Computed values

We ran PBEsol on TiWGe2 (P4mm) and found that its ΔH<sub>f</sub> is -0.2 eV atom⁻¹.
When α-C<sub>2</sub>La is calculated with r2SCAN, the ΔH<sub>f</sub> is -0.4 eV atom⁻¹. In the lab, it shows a formation enthalpy of -17 kcal/mol (298 K).
We ran PBEsol on Ag<sub>2</sub>AuGe (F-43m) and found that its ΔH<sub>f</sub> is 0.0 eV atom⁻¹.
We ran PET-OMat-S (machine-learned potential) on Mo<sub>2</sub>N<sub>2</sub>TaW (P4mm) and found that its ΔH<sub>f</sub> is -0.5 eV atom⁻¹.
We ran PET-OMAD-S (machine-learned potential) on zincblende ILi (F-43m) and found that its ΔH<sub>f</sub> is -1.3 eV atom⁻¹. In the lab, ILi (cubic, Fm-3m) shows a formation enthalpy of -1.401 eV/atom (298 K).
We ran PBEsol on Al<sub>2</sub>CuNi (P4/mmm) and found that its ΔH<sub>f</sub> is -0.5 eV atom⁻¹.
We ran SCAN on Al<sub>2</sub>AsBP<sub>2</sub> (I-4m2) and found that its ΔH<sub>f</sub> is -0.3 eV atom⁻¹.
We ran PET-MAD-S 1.6+D3(BJ) (machine-learned potential) on CsK<sub>2</sub>P (Fm-3m) and found that its ΔH<sub>f</sub> is -0.4 eV atom⁻¹.
When Al<sub>8</sub>Os<sub>3</sub>Ru (Immm) is calculated with PBEsol, the ΔH<sub>f</sub> is -0.6 eV atom⁻¹.
We ran r2SCAN on CHfN<sub>3</sub>Si<sub>3</sub> (P4mm) (remark: doubtful: it includes the strain energy of another functional's geometry) and found that its ΔH<sub>f</sub> is -0.4 eV atom⁻¹.
When B2 TiRu (Pm-3m) is calculated with MACE-MPA-0 (machine-learned potential), the ΔH<sub>f</sub> is -0.8 eV atom⁻¹. As measured, it has a formation enthalpy of -154 kJ/mol (calorimetry).
We ran rev-vdW-DF2 on CaGe<sub>2</sub> (I4/mmm) and found that its ΔH<sub>f</sub> is -0.3 eV atom⁻¹.
We ran PBEsol on CNNaO (R3m) and found that its ΔH<sub>f</sub> is -1.0 eV atom⁻¹. Measurements on it find a formation enthalpy of -1.05 eV/atom (298.15 K, critically evaluated thermochemical data).
When defect chalcopyrite Ga<sub>2</sub>HgS<sub>4</sub> is calculated with PET-OMAD-S (machine-learned potential), the ΔH<sub>f</sub> is -0.6 eV atom⁻¹.
We ran PBE on C<sub>2</sub>MoTiV (R3m) (remark: doubtful: it includes the strain energy of another functional's geometry) and found that its ΔH<sub>f</sub> is -0.5 eV atom⁻¹.
We ran r2SCAN on Ag<sub>2</sub>AuSn (P-6m2) and found that its ΔH<sub>f</sub> is 0.1 eV atom⁻¹.